Simulation summary

Sr2MgWO6 [I4/m] by GGA-PBEsol → a-axis length 5.556 angstrom, c-axis length 7.970 angstrom, crystallographic density Dx 6.472 g/cm³, ⟨dNN⟩ 2.070 angstrom, shortest O–neighbor distance in the first coordination shell 1.923 angstrom, maximum distance from O to its first-shell neighbors 2.058 angstrom [experiment: a = 5.588, c = 7.945 Å (295 K, powder diffraction)]
Sc2MgO4 [R3m], at 2.5 GPa by GGA-PBEsol → a-axis length 3.370 angstrom, c-axis length 25.38 angstrom, crystallographic density Dx 3.557 g/cm³, ⟨dNN⟩ 2.003 angstrom, shortest O–neighbor distance in the first coordination shell 1.951 angstrom, maximum distance from O to its first-shell neighbors 2.199 angstrom
IrPt2Te6 [C2/m] by GGA-PBE → a-axis length 21.11 angstrom, b-axis length 4.055 angstrom, c-axis length 5.362 angstrom, crystallographic density Dx 9.754 g/cm³, ⟨dNN⟩ 2.682 angstrom, β (conventional cell) 90.08 deg
InNaO [P4/mmm] by GGA-PBEsol → a-axis length 3.346 angstrom, c-axis length 4.445 angstrom, crystallographic density Dx 5.131 g/cm³, ⟨dNN⟩ 2.270 angstrom
monoclinic ZrO2, +2% uniaxial strain along [001] by GGA-PBEsol → a-axis length 5.131 angstrom, b-axis length 5.172 angstrom, c-axis length 5.403 angstrom, crystallographic density Dx 5.795 g/cm³, ⟨dNN⟩ 2.079 angstrom, shortest Zr–neighbor distance in the first coordination shell 2.043 angstrom [experiment: ZrO2 (monoclinic (baddeleyite), P21/c): a = 5.145, b = 5.208 Å (on the paper's own axes); unstrained ZrO2 (baddeleyite, P21/c): density = 5.7 g/cm³ (specific gravity)]
IrCoAl4 [P4/mmm] by GGA-PBEsol → a-axis length 4.176 angstrom, c-axis length 5.421 angstrom, crystallographic density Dx 6.309 g/cm³, ⟨dNN⟩ 2.471 angstrom
ordered Sn0.5Si1.5GeC [Cm] by GGA-PBE → a-axis length 12.01 angstrom, b-axis length 3.624 angstrom, c-axis length 6.362 angstrom, crystallographic density Dx 4.519 g/cm³, ⟨dNN⟩ 2.087 angstrom, β (conventional cell) 98.83 deg
ordered AlTe0.5S0.5 [Fmmm], at 1 GPa by r²SCAN → a-axis length 6.234 angstrom, b-axis length 11.04 angstrom, c-axis length 11.53 angstrom, crystallographic density Dx 3.577 g/cm³, ⟨dNN⟩ 2.559 angstrom, shortest S–neighbor distance in the first coordination shell 2.249 angstrom
LiCd3 [Fm-3m], at 3 GPa by r²SCAN → a-axis length 6.684 angstrom, crystallographic density Dx 7.657 g/cm³, ⟨dNN⟩ 2.894 angstrom, avg. NN distance at the Li site (8 neighbors) 2.894 angstrom
CdZrO2Br2 [P4mm], at 1 GPa by PBE+D3(BJ) → a-axis length 3.676 angstrom, c-axis length 8.217 angstrom, crystallographic density Dx 5.914 g/cm³, ⟨dNN⟩ 2.432 angstrom, shortest Zr–neighbor distance in the first coordination shell 2.042 angstrom, maximum distance from Zr to its first-shell neighbors 2.042 angstrom
marcasite RuP2 by GGA-PBEsol → a-axis length 5.102 angstrom, b-axis length 5.869 angstrom, c-axis length 2.862 angstrom, crystallographic density Dx 6.318 g/cm³, ⟨dNN⟩ 2.270 angstrom [experiment: a = 5.117, b = 5.891, c = 2.871 Å (diffraction, on the paper's own axes), density = 6.256 g/cm³ (loellingite, 298 K)]
Sc2TaVO8 [I-4] by r²SCAN → a-axis length 4.935 angstrom, c-axis length 10.53 angstrom, crystallographic density Dx 5.824 g/cm³, ⟨dNN⟩ 1.868 angstrom, shortest O–neighbor distance in the first coordination shell 1.729 angstrom, maximum distance from O to its first-shell neighbors 2.213 angstrom
GeSi2O6 [C2] by r²SCAN → a-axis length 8.651 angstrom, b-axis length 4.903 angstrom, c-axis length 5.496 angstrom, crystallographic density Dx 3.203 g/cm³, ⟨dNN⟩ 1.631 angstrom, β (conventional cell) 90.57 deg
ordered Al0.125In0.125Ga0.75Sb0.75As0.25 [Imm2], -0.8% uniaxial strain along [010] by r²SCAN → a-axis length 8.612 angstrom, b-axis length 8.540 angstrom, c-axis length 12.23 angstrom, crystallographic density Dx 5.321 g/cm³, ⟨dNN⟩ 2.591 angstrom, shortest Sb–neighbor distance in the first coordination shell 2.620 angstrom
HfCoNiSi2 [I-4m2], +3.6% biaxial strain in the (110) plane by GGA-PBEsol → a-axis length 3.719 angstrom, c-axis length 10.00 angstrom, crystallographic density Dx 8.473 g/cm³, ⟨dNN⟩ 2.383 angstrom, shortest Si–neighbor distance in the first coordination shell 2.276 angstrom, maximum distance from Si to its first-shell neighbors 2.376 angstrom
ordered RuCl0.5Br2.5 [Amm2] by PBE+D3(BJ) → a-axis length 5.794 angstrom, b-axis length 11.09 angstrom, c-axis length 6.322 angstrom, crystallographic density Dx 5.209 g/cm³, ⟨dNN⟩ 2.449 angstrom
NbSiC2 [P3m1], +1.2% biaxial strain in the (11-20) plane by GGA-PBE → a-axis length 3.242 angstrom, c-axis length 11.15 angstrom, crystallographic density Dx 4.792 g/cm³, ⟨dNN⟩ 1.983 angstrom, shortest Nb–neighbor distance in the first coordination shell 2.039 angstrom, maximum distance from Nb to its first-shell neighbors 2.212 angstrom
MgAgN [Pnma], +1.6% uniaxial strain along [100] by GGA-PBEsol → a-axis length 7.721 angstrom, b-axis length 3.538 angstrom, c-axis length 5.688 angstrom, crystallographic density Dx 6.248 g/cm³, ⟨dNN⟩ 2.249 angstrom, shortest Mg–neighbor distance in the first coordination shell 2.219 angstrom
DyCr2Mn4Ge6 [Cmm2] by GGA-PBE → a-axis length 5.132 angstrom, b-axis length 9.021 angstrom, c-axis length 8.198 angstrom
ordered InGa0.5Al0.5S3 [P-6m2], at 0.5 GPa by GGA-PBE → a-axis length 3.988 angstrom, c-axis length 15.47 angstrom, crystallographic density Dx 4.043 g/cm³, ⟨dNN⟩ 2.455 angstrom, shortest In–neighbor distance in the first coordination shell 2.676 angstrom, maximum distance from In to its first-shell neighbors 2.683 angstrom
K2V4O9 [C2/m] by PBE+U → a-axis length 18.36 angstrom, b-axis length 3.904 angstrom, c-axis length 11.88 angstrom, β (conventional cell) 107.1 deg
V2AlC MAX phase by r²SCAN → a-axis length 2.887 angstrom, c-axis length 13.12 angstrom, crystallographic density Dx 4.940 g/cm³, ⟨dNN⟩ 2.189 angstrom [experiment: a = 2.91, c = 13.19 Å (MAX phase), density = 4.8 g/cm³ (211 MAX phase)]
NaNiW2O8 [P-3m1] by PBE+U → a-axis length 5.846 angstrom, c-axis length 6.343 angstrom
Ni2Al5 [I4/mmm] by GGA-PBEsol → a-axis length 2.817 angstrom, c-axis length 24.15 angstrom, crystallographic density Dx 4.373 g/cm³, ⟨dNN⟩ 2.568 angstrom, shortest Al–neighbor distance in the first coordination shell 2.458 angstrom, maximum distance from Al to its first-shell neighbors 2.888 angstrom
YbC6 [P6_3/mmc] by GGA-PBEsol → a-axis length 4.324 angstrom, crystallographic density Dx 5.765 g/cm³, ⟨dNN⟩ 1.609 angstrom, shortest Yb–neighbor distance in the first coordination shell 2.614 angstrom, maximum distance from Yb to its first-shell neighbors 2.614 angstrom [experiment: a = 4.32, c = 9.147 Å (first-stage intercalation compound, hexagonal, diffraction)]
VNbO4 [Cmmm], -1% biaxial strain in the (100) plane by GGA-PBE → a-axis length 6.646 angstrom, b-axis length 6.663 angstrom, c-axis length 2.972 angstrom, crystallographic density Dx 5.245 g/cm³, ⟨dNN⟩ 1.989 angstrom, shortest V–neighbor distance in the first coordination shell 1.985 angstrom
ordered InTe0.25Se0.5S0.25 [P3m1], -3.6% uniaxial strain along [1-100] by PBE+D3(BJ) → a-axis length 3.975 angstrom, c-axis length 16.77 angstrom, crystallographic density Dx 5.490 g/cm³, ⟨dNN⟩ 2.660 angstrom, shortest S–neighbor distance in the first coordination shell 2.557 angstrom, maximum distance from S to its first-shell neighbors 2.584 angstrom
Au [I4/mmm] by GGA-PBEsol → a-axis length 3.455 angstrom, c-axis length 2.874 angstrom, crystallographic density Dx 19.07 g/cm³, ⟨dNN⟩ 2.834 angstrom [experiment: Au (native gold, Fm-3m): density = 19.3 g/cm³]
Sr2ScNbO6 [Amm2] by GGA-PBEsol → a-axis length 8.064 angstrom, b-axis length 5.720 angstrom, c-axis length 5.747 angstrom, crystallographic density Dx 5.125 g/cm³, ⟨dNN⟩ 2.092 angstrom, shortest O–neighbor distance in the first coordination shell 1.907 angstrom
Cr6PAs5 [R32] by GGA-PBEsol → a-axis length 6.131 angstrom, c-axis length 16.55 angstrom, crystallographic density Dx 6.636 g/cm³, ⟨dNN⟩ 2.397 angstrom
V2Fe8Co13B6 [Fm-3m] by GGA-PBE → a-axis length 10.47 angstrom
Ir2PtNiSi4 [Pm], +2.4% biaxial strain in the (100) plane by GGA-PBEsol → a-axis length 5.241 angstrom, b-axis length 3.582 angstrom, c-axis length 6.125 angstrom, crystallographic density Dx 10.84 g/cm³, ⟨dNN⟩ 2.401 angstrom, shortest Pt–neighbor distance in the first coordination shell 2.403 angstrom